- hafnium diarsenide (HfAs2) in P4/nmm: HSE06 computed band gap 0.00 eV
- 2H-TaSe2 in P63/mmc, +1.6% uniaxial strain along [1-100]: r2SCAN+D3(BJ) computed band gap 0.00 eV [experiment: unstrained TaSe2 (P63/mmc): band gap = 0 eV (a metal, no gap)]
- Sr2Zn3Ge in R-3m: r²SCAN computed band gap 0.00 eV
- Si3Ge7 in R3m, -2% (0001) biaxial strain: AM05 computed band gap 0.18 eV
- InGaBSb3 in Cc: r²SCAN computed band gap 0.61 eV
- AlBAs2 in R3m, at 5 GPa: HSE06 computed band gap 1.10 eV
- GaAlSb2 in R3m: PBEsol computed band gap 0.30 eV
- CdI2-type hafnium disulphide: HSE06+D3(BJ) computed band gap 1.84 eV [experiment: band gap = 2.06 eV (20 K, transmittance and thermoreflectance)]